Simulation summary

Q: What does B3LYP give for a neutral Mn vacancy in rutile MnF2 (space group P42/mnm) (24-atom cell) (remark: doubtful: the moment doesn't fit the electron count, so bands are partly filled on this k-mesh)?
A: The theoretical largest energy gap near the Fermi level is 1.604 eV, the theoretical E_LUMO − E_HOMO is 0.000 eV, the net magnetic moment of the simulation cell (spin only) is 3.753 μ_B and the largest local spin magnetic moment μ_spin is 4.610 μ_B.
Measurements on undoped MnF2 (rutile, P42/mnm) find a band gap of 9.0 eV.

Q: What does r2SCAN meta-GGA give for Ga substituting for Si in Cr3Si (space group Pm-3n) (12.5% Ga)?
A: The electronic DOS in a window of about ±0.4 eV centered on the Fermi energy is 0.678 states/eV per atom.

Task: estimate the HSE06@PBE result for the (0 1 0) Al3 As1 P1 Sb1 surface (space group Cm, No. 8) (6.1 Å thin film).
Answer: theoretical bandgap 0.76 eV

Q: What does DFT (PBE) give for the (0001) surface of corundum-type In2O3 (space group R-3c) (9.7 Å film)?
A: The E_vac − E_VBM is 6.52 eV.
In the lab, In2O3 (Ia-3) shows an ionisation energy of 8.15 eV.

Q: What does r²SCAN+D3(BJ) give for Al substituting for Ga (site 1 of 3) in InGa3Se3S (space group P3m1) (1 in 12)?
A: The unit-cell edge length a is 3.769 Å, the lattice constant c is 16.19 Å, the average distance from the dopant site to its 4 nearest neighbors is 2.417 Å and the relative variation of the volume per atom is -0.056 %.

Task: estimate the DFT (PBE) result for the (100) surface of rutile VO2 (space group P42/mnm) (9.2 Å film).
Answer: WF 5.82 eV
Experiment gives VO2 (P21/c) a work function of 4.81 eV.

Q: What does DFT (PBE) give for Al2 As1 Ca1 Ga1 (space group P3m1, No. 156)?
A: The electronic DOS in a window of about ±0.2 eV centered on the Fermi energy is 0.225 states/eV per atom.

Task: estimate the PBE0@PBE result for the (1 1 0) O1 Zn1 surface (space group F4̄3m, No. 216) (8.0 Å thin film).
Answer: theoretical bandgap 3.63 eV
In experiments on bulk O1 Zn1 (zinc blende, F-43m), the band gap is 3.27 eV.

Q: What does DFT (PBE) give for the (1 0 0) β-GaAlO₃ surface (space group C2/m, No. 12) (11.8 Å thin film)?
A: The E_vac − E_VBM is 6.82 eV.

Task: estimate the RPBE result for a Zn_Co center in Co (space group Fm3̄m, No. 225) (substituted fraction x = 1/27).
Answer: electronic DOS in a window of about ±0.4 eV centered on the Fermi energy 1.071 states/eV per atom, spin polarization around the Fermi energy -61.34 %, net magnetic moment of the simulation cell (spin only) 40.83 μ_B and largest local spin magnetic moment μ_spin 1.646 μ_B

Q: What does MS2 give for YB6 (space group Pm-3m)?
A: The electronic DOS in a window of about ±0.4 eV centered on the Fermi energy is 0.119 states/eV per atom.

Q: What does DFT (PBEsol) give for an Ag_Cd center in Cd1 Mg1 S1 Se1 (space group P3m1, No. 156) (substituted fraction x = 1/9) (remark: doubtful)?
A: The net magnetic moment of the simulation cell (spin only) is 0.269 μ_B and the largest local spin magnetic moment μ_spin is 0.051 μ_B.

Task: estimate the rSCAN result for a neutral N interstitial in In4CN3 (space group Pm-3m) (32-atom cell) (remark: doubtful).
Answer: electronic DOS in a window of about ±0.4 eV centered on the Fermi energy 0.207 states/eV per atom

Task: estimate the vdW-DF2 result for the (0 0 1) Ag1 As2 Cu1 Mg2 surface (space group P4̄m2, No. 115) (6.6 Å thin film).
Answer: WF 3.50 eV

Q: What does HSE06@PBE give for a freestanding sheet of As2 S3 (space group P2₁/c, No. 14) (1-layer-thick film)?
A: The theoretical bandgap is 2.88 eV.
In the lab, bulk As2 S3 (monoclinic alpha (orpiment), P21/c) shows a band gap of 2.7 eV (optical absorption).

Task: estimate the PBE+D3(BJ) result for a freestanding sheet of rhombohedral Bi₂Se₃ (2-layer slab).
Answer: E_vac − E_VBM 5.58 eV

Q: What does r2SCAN meta-GGA give for Ga2 Nb1 Sb2 Sc1 (space group Pm, No. 6)?
A: The electronic DOS in a window of about ±0.4 eV centered on the Fermi energy is 0.359 states/eV per atom.

Task: estimate the PET-OMAD-S (machine-learned potential) result for h-TiAl₂.
Answer: heat of formation -0.43 eV per atom

Q: What does DFT-LDA give for Al4 As3 P1 (space group P4̄3m, No. 215)?
A: The directional harmonic mean hole mass ⟨1/mh*⟩⁻¹ is 0.259 mₑ, the GH is 42.58 GPa, the Young's modulus (Voigt–Reuss–Hill average) is 108.3 GPa, the frequency of the highest optical mode at Γ in the computed cell is 402.2 cm^-1, the mixing energy relative to AlP and AlAs in the F4̄3m structure is 4.643 meV per atom and the ν (Hill average) is 0.272.

Task: estimate the PET-OMAD-S (machine-learned potential) result for a V_Nb× center (site 1 of 2) in N5 Nb3 Ta2 (space group P6̄m2, No. 187) (supercell size: 40 atoms, reference: pure elements).
Answer: formation energy E_f 2.87 eV

Task: estimate the DFT (PBEsol) result for the (112̄0) Al1 As3 Ga1 In1 surface (space group P3m1, No. 156) (8.2 Å thin film).
Answer: E_vac − E_VBM 5.11 eV

Q: What does DFT-LDA give for a V_Re× center in B4 Re1 Ru1 (space group P6̄m2, No. 187) (24-atom supercell)?
A: The electronic DOS in a window of about ±0.4 eV centered on the Fermi energy is 0.325 states/eV per atom.

Task: estimate the PET-OMat-S (machine-learned potential) result for a Si_P center in Al2 Ga2 N3 P1 (space group P3m1, No. 156) (substituted fraction x = 1/4).
Answer: substitutional energy 1.42 eV

Q: What does HSE06@PBE give for a freestanding sheet of tetragonal LaOBiS₂ (1-layer-thick film)?
A: The theoretical bandgap is 1.28 eV.
In experiments on bulk LaOBiS2 (tetragonal layered, CeOBiS2 type, P4/nmm), the band gap is 1.0 eV (powder, diffuse reflectance).